DFT results

Calculations on Ti₃Co₃Ge₂Si (P6̄) ((0001) plane strained biaxially by +1%) with DFT (PBEsol) yield a lattice constant a of 6.093 Å, a lattice constant c of 3.688 Å, a density of 6.914 g/cm³, a mean distance to the nearest neighbour of 2.406 Å, a shortest distance from Ti to its first shell of neighbours of 2.558 Å and a longest distance from Ti to its first shell of neighbours of 2.686 Å. With TPSS, we obtain for Ni₅Ge₃ (C2/c) (+2% uniaxial deformation along [001]) a volume of 12.2 Å³ per atom. With DFT (PBEsol), we obtain for Pb₄HfZrSn₂O₁₂ (Amm2) ((100) plane strained biaxially by +1%) a hole mass (harmonic mean over directions) of 0.630 m_e, an energy relative to the unstrained cell of 2.270 meV/atom and a mean in-plane stress, positive in tension of 2.579 GPa. Calculations on Nb4CN3 (P-3m1) with DFT (PBE) (remark: doubtful: it includes the strain energy of another functional's geometry) yield an energy relative to the P-6m2 order of -63.50 meV/atom. Calculations on HfZr₃Nb₂N₆ (P3m1) with PW91 (remark: doubtful: it includes the strain energy of another functional's geometry) yield a formation energy of -1.53 eV per atom. Calculations on SnGe₃Se₃Te (P4/mmm) with MACE-MPA-0 (machine-learned potential) yield a lowest optical phonon at the zone centre (negative if imaginary) of -99.10 cm⁻¹. With optB88-vdW, we obtain for GeSi3O8 (C2) a mean electron effective mass of 0.69 electron masses. Calculations on InGaAl₂As₃Sb (P2₁) (under 3 GPa pressure) with GLLB-SC yield a computed band gap of 1.62 eV. Calculations on Pb2TiSnO6 (P4/mmm) (at 5 GPa) with DFT (PBE) yield a lattice constant a of 4.019 Å, a lattice constant c of 7.986 Å, a density of 8.713 g/cm³, a mean distance to the nearest neighbour of 2.137 Å, a shortest distance from O to its first shell of neighbours of 1.922 Å and a longest distance from O to its first shell of neighbours of 2.071 Å. Calculations on V₂GeO₄F₂ (Pnma) ((100) plane strained biaxially by +1%) with hybrid DFT (HSE06) yield a largest spin moment on one atom of 1.521 μB. With r²SCAN+rVV10, we obtain for AgB (P63/mmc) a density of states within about 0.2 eV of the Fermi level of 0.218 states/eV per atom and a mean Fermi velocity of 6.310 10⁵ m/s. With PET-OMat-S (machine-learned potential), we obtain for Ru3Ir2Co (C2/m) (-0.5% biaxial strain in the (100) plane) a volume of 13.4 Å³ per atom. Calculations on Ag₄FCl₃ (P4/mmm) ((110) plane strained biaxially by +1%) with DFT (PBEsol) yield a mean electron effective mass of 0.28 electron masses. With MACE-MPA-0 (machine-learned potential), we obtain for Y₄P₂O₃ (P6̄m2) a bulk modulus of 105 GPa. With DFT (PBEsol), we obtain for CuC₆ (P6/mmm) a lattice constant a of 4.322 Å, a density of 3.640 g/cm³ and a mean distance to the nearest neighbour of 1.562 Å. With PBE+D4, we obtain for Ga₃AlN₄ (R3̄m) a computed smallest direct gap of 1.376 eV. As measured, Ga3AlN4 (alloy, P63mc) has a band gap of 3.95 eV (film, 106 nm, 300 K, spectroscopic ellipsometry). With WC, we obtain for YAgSTe (Pmm2) a volume of 24.6 Å³ per atom. With DFT (PBEsol), we obtain for CsNaBeF4 (P63) a volume of 17.9 Å³ per atom. Calculations on Fe₃Cu₅ (Pmm2) with DFT (PBE) yield a volume of 12.0 Å³ per atom. With PW91, we obtain for A15 Nb3Ga (Pm-3n) a density of states within about 0.2 eV of the Fermi level of 1.478 states/eV per atom. With DFT (PBEsol), we obtain for Ba3N (P63/mcm) (remark: doubtful) a formation energy of -0.44 eV per atom. Calculations on GeC (P3m1) (-3% biaxial strain in the (0001) plane) with DFT (PBEsol) yield an energy relative to the unstrained cell of 35.14 meV/atom and a mean in-plane stress, positive in tension of -16.72 GPa. With DFT (PBEsol), we obtain for DyAlO₃ (R3̄c) a density of 7.827 g/cm³, a mean distance to the nearest neighbour of 1.958 Å, a lattice constant a of 5.259 Å, a lattice constant c of 12.62 Å and a mean distance from the Dy site to its 12 nearest neighbours of 2.626 Å. Experiment gives DyAlO3 (perovskite, Pnma) a density of 7.702 g/cm³ (from unit-cell volume). With DFT (PBEsol), we obtain for hcp Ni (P63/mmc) (at 4.5 GPa) a volume of 10.2 Å³ per atom. Experimentally, Ni (Fm-3m) at ambient pressure has a volume of 10.94 Å³/atom (293 K, diffraction).